First-principles data

monoclinic nickel phosphorus trisulfide (space group #12)
functional: rVV10
maximum site-projected spin moment: 1.178 μB
lab value: ordered moment = 1.05 μB (monoclinic layered honeycomb, for Ni, quoted from earlier experiment)